compound  space group  system  theory  remark  result  lab value
dhcp copper  -  -  EAM (force field)  -  volume per atom 12.0 Å3/atom  Cu (Fm-3m): volume = 11.50 Å³/atom (diffraction)
KBiO3 (potassium bismuthate)  R-3c  -  r2SCAN  -  computed lowest direct band-gap energy E_dir 0.184 eV  -
TlSnF3  Pm-3m  P = 1.5 GPa  PBEsol  -  unit-cell edge length a 4.587 Å; ρ_calc 6.539 g/cm^3; mean nearest-neighbor separation 2.484 Å; d_min(Sn–first shell) 2.294 Å; d_max from Sn to its first coordination shell 2.294 Å; volume change -3.016 %  -
Mo2F5  C2/c  -  r2SCAN  not the ground state; doubtful  CBM effective mass 1.32 m₀  -
InScAsCl  R3m  -  optB88-vdW  -  CBM effective mass 1.24 m₀  -
Se (selenium)  P3221  -  GLLB-SC  -  CBM effective mass 0.48 m₀  -
YCrAsS  P4/nmm  same cell size and shape as LaCrAsS  HSE03  -  largest atomic spin magnetic moment 3.376 μB  -
NbCoTe2  -  sheet  MACE-MPA-0 (machine-learned potential)  without LO-TO splitting  highest Γ-point phonon frequency 249 1/cm  -
Ni (nickel)  Fm-3m  -  PBEsol  -  θD^el 518.8 K  Debye temperature = 450 K (fcc)
CoNi4Si10  Immm  +3% uniaxial strain parallel to [001]  PW91  -  computed band-gap energy 0.00 eV  -
BeCdZnS3  P3m1  -  PBE  -  volume per atom 20.0 Å3/atom  -
β-V2N  P-31m  -  PET-OMat-S (machine-learned potential)  -  volume per atom 10.6 Å3/atom  -